DFT results

With AM05, we obtain for Ti3PbO [Pm-3m, cubic] (on the lattice of Ti3SnO) a total magnetic moment per atom of 0.4 μB/atom.

Calculations on InBiS2 [P2/c, monoclinic] with DFT (PBEsol) yield an average volume per atom of 25 Å3/atom.

With DFT (PBEsol), we obtain for MgAl2Te4 [Ama2, orthorhombic] a ΔE_f of -0.5 eV atom⁻¹.

Calculations on rutile WO2 (+1% biaxial strain in the (100) plane) with AM05 yield a density of electronic states g(E) within roughly 0.2 eV on either side of the Fermi level of 0.309 states/eV per atom, a strain-induced change in total energy of 2.376 meV per atom and an average of the two in-plane principal stresses (tension taken as positive) of 3.678 GPa.

Calculations on SiGe5O12 [Cm, monoclinic] (at 6 GPa) with HSE03 yield a calculated lowest direct bandgap of 5.488 eV.

Calculations on ThRhAs [P-43m, cubic] with TM yield an average volume per atom of 22 Å3/atom.

Calculations on spinel MgNi2O4 with r²SCAN+rVV10 (remark: doubtful: it includes the strain energy of another functional's geometry) yield a ΔE_f of -1.7 eV atom⁻¹.

Calculations on Ta2Ni3PdAu2 [C222, orthorhombic] with hybrid DFT (HSE06) yield a calculated bandgap energy of 0.0 eV.

Calculations on Ga4NAs2P [R3m, rhombohedral] with DFT (r2SCAN) yield a density of electronic states g(E) within roughly 0.2 eV on either side of the Fermi level of 0.054 states/eV per atom.

Calculations on Cd5Pb2Se7 [R3m, rhombohedral] with DFT (r2SCAN) yield a calculated bandgap energy of 1.1 eV.

Calculations on Au2Pb3 [P63/mmc, hexagonal] with DFT (PBEsol) yield a bulk modulus K of 67 GPa.

Calculations on Sr2Pd3MgBi4 [P-4m2] with mBEEF yield an average volume per atom of 26 Å3/atom.

Calculations on Rb4SiO4 [P-1, triclinic] with DFT (PBEsol) yield an average volume per atom of 20 Å3/atom.

Calculations on Hf5VC6 [C2/m, monoclinic] with DFT-LDA yield a calculated bandgap energy of 0.0 eV.

As measured, N2 (Pa-3) has an optical gap of 8.5 eV (film, 6 K, VUV absorption). Calculations on α-nitrogen (N) (at 2 GPa) with HSE06+D3 (remark: doubtful: the pseudopotential, basis or grid may have caused an error) yield a calculated bandgap energy of 9.1 eV.

With MACE-MPA-0 (machine-learned potential), we obtain for Mg2Cd3S3Se2 [Imm2, orthorhombic] (-1% uniaxial strain along [001]) an average volume per atom of 27 Å3/atom.